First-principles data

With LDA, we obtain for Nb$_{2}$V$_{2}$GeSi (P4mm, #99) a cell volume per atom of 14.5 Å³ per atom. Calculations on AgTlSSe (I2$_{1}$2$_{1}$2$_{1}$, #24) with PBEsol yield a cell volume per atom of 26.5 Å³ per atom. With PBEsol, we obtain for TaTiN$_{2}$ (P321, #150) a cell volume per atom of 10.7 Å³ per atom. Calculations on VS2 (R3m) with HSE06+D3(BJ) yield a cell volume per atom of 16.2 Å³ per atom. With SG4, we obtain for AcLaTl$_{2}$Se$_{3}$S (Pm, #6) a cell volume per atom of 31.1 Å³ per atom. Calculations on Mg$_{2}$Pb$_{3}$S$_{5}$ (R$\bar{3}$m, #166) (-1% uniaxial strain parallel to [1$\bar{1}$00]) with r2SCAN yield a cell volume per atom of 22.9 Å³ per atom. With optB88-vdW, we obtain for cuprite copper(I) oxide (+1.5% uniaxial strain parallel to [111]) a cell volume per atom of 13.3 Å³ per atom. In the lab, unstrained Cu2O (Pn-3m) shows a volume of 12.97 Å³/atom (diffraction). With r²SCAN+rVV10, we obtain for AcZn$_{2}$PN$_{4}$ (I$\bar{4}$2m, #121) (biaxial ε$_{∥}$ = +0.75%, (100) plane) a cell volume per atom of 12.5 Å³ per atom. With PET-MAD-S 1.6 (machine-learned potential), we obtain for Ag$_{2}$ZnSiO$_{4}$ (Pc, #7) (biaxial ε$_{∥}$ = -3%, (001) plane) a cell volume per atom of 12.7 Å³ per atom. In the lab, unstrained Ag2ZnSiO4 (Pc) shows a volume of 12.98 Å³/atom (diffraction). Calculations on Mg$_{2}$GaAl$_{2}$ (P2/m, #10) with PET-OMat-S (machine-learned potential) (remark: doubtful) yield a cell volume per atom of 18.9 Å³ per atom. Calculations on YAg2Zn2 (I4/mmm) (+2.4% biaxial strain in the (110) plane) with HSE06 yield a cell volume per atom of 20.3 Å³ per atom. Calculations on AlSiCN (P3m1, #156) with PET-OMAD-S (machine-learned potential) yield a cell volume per atom of 10.4 Å³ per atom.